Computed values

epsilon-Fe, biaxially strained by -0.75% in the (11-20) plane by r²SCAN+rVV10 → volume per atom 9.7 Å3/atom; vs measured: unstrained Fe (Im-3m): volume 11.64 Å³/atom (10 K, diffraction)
NaCd2AlS4 (I-42m) by rSCAN → volume per atom 23.9 Å3/atom
trigonal Mg<sub>2</sub>SeI<sub>2</sub> (#164) by r²SCAN+D3(BJ) → hole eff. mass (directional harmonic avg.) 0.540 m₀
SrCu2O2 (I41/amd) by PBEsol → calculated band gap E<sub>g</sub> 1.76 eV; vs measured: optical gap 3.34 eV (at an unstated temperature, by spectroscopic ellipsometry, on a polycrystal)
PbTiO3 (P21/m) by PBEsol → calculated smallest direct gap 2.973 eV
tetragonal SrFe<sub>2</sub>S<sub>4</sub> (#87), at the lattice parameters of BaFe<sub>2</sub>S<sub>4</sub> by PBEsol → largest local magnetic moment (spin contribution) 2.211 μ_B
monoclinic KRbLi<sub>2</sub>ZrTe<sub>4</sub> (#3) by r2SCAN → low-frequency dielectric constant 10.1
trigonal In<sub>4</sub>N<sub>2</sub>PSb (#156), biaxially strained by -3% in the (0001) plane by GAM (remark: without LO-TO splitting) → ω<sub>max</sub>(Γ) 466 cm^-1
cubic ordered Hf<sub>0.5</sub>Zr<sub>0.5</sub>Co<sub>2</sub> (#216) by r²SCAN-L → volume per atom 13.3 Å3/atom
half-Heusler TaPtGa, -1% uniaxial deformation along [110] by PBEsol → total energy per atom referenced to zero strain 1.271 meV atom⁻¹, uniaxial stress (tension positive) -2.061 GPa
orthorhombic Ag<sub>2</sub>CdPbS<sub>2</sub>Se<sub>2</sub> (#42), shear strain of +2.4% between the [100] and [010] directions by r2SCAN → average DOS within approximately ±0.2 eV of the Fermi level 0.090 states/eV per atom, total energy per atom referenced to zero strain 0.297 meV atom⁻¹, τ<sub>shear</sub> 0.147 GPa
trigonal MoVS<sub>3</sub>Te (#156) by rVV10 → C13 12.43 GPa, C33 56.63 GPa, C44 9.56 GPa, largest local magnetic moment (spin contribution) 0.670 μ_B, VRH Poisson's ratio 0.277
rhombohedral Ir<sub>4</sub>Co (#166) by AM05 → average DOS within approximately ±0.2 eV of the Fermi level 1.037 states/eV per atom, spin polarization near the Fermi level -12.20 %, largest local magnetic moment (spin contribution) 1.554 μ_B
L12 TiPd3 (Pm-3m), +0.75% biaxial strain in the (111) plane by MEAM (force field) → lowest ω<sub>opt</sub>(Γ) (< 0 if imaginary) 129.1 cm^-1
cubic perovskite BaMoO<sub>3</sub>, -0.5% uniaxial deformation along [001] by PBEsol → average DOS within approximately ±0.2 eV of the Fermi level 0.365 states/eV per atom, total energy per atom referenced to zero strain 0.170 meV atom⁻¹, uniaxial stress (tension positive) -1.065 GPa
tetragonal Er<sub>2</sub>BiN<sub>2</sub> (#139) by r2SCAN → average DOS within approximately ±0.2 eV of the Fermi level 0.597 states/eV per atom, spin polarization near the Fermi level -2.46 %, largest local magnetic moment (spin contribution) 2.954 μ_B
trigonal MgLaCo<sub>2</sub>P<sub>2</sub> (#164) by PET-OMat-S (machine-learned potential) → G<sub>VRH</sub> 63.62 GPa, E<sub>VRH</sub> 160.5 GPa, C11 202.5 GPa, C12 80.09 GPa, C13 61.14 GPa, C33 200.8 GPa
pyrite-type CoPS by HSE06 → calculated band gap E<sub>g</sub> 2.05 eV; vs measured: CoPS (pyrite-type derivative, tetragonal): band gap 0.4 eV (298 K)
tetragonal AgNiZn<sub>2</sub> (#123) by PBEsol → volume per atom 13.3 Å3/atom
BaAu3Ga (I4mm), on the lattice of BaAu3Si by TM → average DOS within approximately ±0.2 eV of the Fermi level 0.469 states/eV per atom
La4SnSe3 (I4/mmm), +1.6% uniaxial strain along [100], other dimensions held by r2SCAN → mean nearest-neighbor separation 3.107 Å, distance from selenium to the closest atom in its first coordination shell 3.079 Å, maximum distance from Se to its first-shell neighbors 3.173 Å
orthorhombic TiSi<sub>3</sub>C<sub>4</sub> (#25), biaxially strained by +1% in the (001) plane by r²SCAN+D3(BJ)-ATM → lowest ω<sub>opt</sub>(Γ) (< 0 if imaginary) 209.4 cm^-1, ε<sub>∞</sub> (isotropic average) 9.192, long-wavelength index of refraction (isotropic average) 3.032
monoclinic K<sub>3</sub>Sc<sub>3</sub>Se<sub>2</sub>STe<sub>3</sub> (#8) by CAM-B3LYP (remark: doubtful: it includes the strain energy of another functional's geometry) → enthalpy of mixing ΔH<sub>mix</sub> from the R3m end members KScSeTe and KScSTe 0.642 meV atom⁻¹
tetragonal ordered ZnS<sub>0.25</sub>Se<sub>0.5</sub>Te<sub>0.25</sub> (#115) by HSE06 (remark: doubtful) → hole eff. mass (directional harmonic avg.) 0.323 m₀